First-principles data

[GW (G₀W₀@PBEsol)] BAlN₂ (P4̄m2), -1% isotropic strain within the (001) plane: theoretical minimum direct band gap = 4.604 eV
[WC] BaHgO2 (R-3m): theoretical minimum direct band gap = 2.689 eV
[GGA-PBEsol] ordered Ge₀.₇₅Si₀.₂₅O₂ (P2), -0.5% isotropic strain within the (001) plane: theoretical minimum direct band gap = 2.708 eV
[HSE06@PBE] AuSbSSe (R3m), at 2 GPa: theoretical minimum direct band gap = 2.034 eV
[PBE0] La2YAl3O9 (P-3m1): theoretical minimum direct band gap = 5.752 eV
[AM05] ordered Ge₀.₁₂₅Si₀.₈₇₅ (R3m), +1.6% biaxial strain in (0001), no Poisson relaxation: theoretical minimum direct band gap = 0.946 eV
[HSE06@PBE] HfSiC₂ (P6₃mc), +0.5% isotropic strain within the (101̄0) plane: theoretical minimum direct band gap = 1.767 eV
[PBE+SOC] B1 CaO: theoretical minimum direct band gap = 4.012 eV; vs measured: smallest direct gap = 6.88 eV (NaCl type, single crystal, 2 K, direct gap at X point)
[GLLB-SC] ordered Hf₀.₅Zr₀.₅O₂ (I4₁/a): theoretical minimum direct band gap = 7.458 eV
[HSE] rock-salt GeTe: theoretical minimum direct band gap = 0.551 eV
[HSE06@PBE] PbSb2O6-type SrSb₂O₆ (P3̄1m), -1% axial strain in the [0001] direction: theoretical minimum direct band gap = 4.900 eV
[GGA-PBEsol] Sc₃YGa₂N₆ (Cm), lattice parameters set to Sc₃YAl₂N₆ values: theoretical minimum direct band gap = 1.768 eV
[GGA-PBEsol] ordered Ba₀.₅Sr₀.₅Hf₀.₅Ti₀.₅O₃ (Pmmm), +1% isotropic strain within the (100) plane: theoretical minimum direct band gap = 2.478 eV
[HSE06@PBE] rhombohedral perovskite CsGeI₃, +0.5% isotropic strain within the (112̄0) plane: theoretical minimum direct band gap = 1.087 eV; vs measured: unstrained CsGeI3 (R3m): band gap = 1.6 eV
[PBE0@PBE] In₂AlP₃ (I4̄m2): theoretical minimum direct band gap = 2.756 eV
[GGA-PBEsol] BiScO₃ (P4mm), at 12 GPa: theoretical minimum direct band gap = 2.056 eV
[GW (G₀W₀@LDA)] ZrO2 (P42/nmc): theoretical minimum direct band gap = 5.930 eV; vs measured: ZrO2 (tetragonal, P42/nmc): smallest direct gap = 5.87 eV (film, nanostructure, 5 nm layers in Al2O3 nanolaminate, Al2O3 absorption subtracted, optical transmission and reflection)
[PBE+D3(BJ)] ordered Sn₁.₅Ge₁.₅N₄ (P6̄), -3% isotropic strain within the (0001) plane: theoretical minimum direct band gap = 1.110 eV
[DFT-LDA] Cd₇S₅Se₂ (I4̄m2), strained +3.38% in shear between [001] and [110]: theoretical minimum direct band gap = 0.555 eV
[GW (G₀W₀@PBE)] zinc-blende SiGe (F-43m): theoretical minimum direct band gap = 2.193 eV
[TPSS] InSe, sheet, in-plane ε_xx = ε_yy = -0.75%: theoretical minimum direct band gap = 1.821 eV
[HSE06@PBE] Cs2PbZnBr6 (Pmm2): theoretical minimum direct band gap = 2.532 eV
[GW (G₀W₀@PBE)] ordered TiNCl₀.₅Br₀.₅ (Pmm2): theoretical minimum direct band gap = 1.483 eV
[HSE06@PBE] cubic LaAlO3 (Pm-3m), -1% biaxial strain in the (001) plane: theoretical minimum direct band gap = 5.179 eV; vs measured: unstrained LaAlO3 (R-3c): band gap = 5.6 eV (single crystal, optical measurement)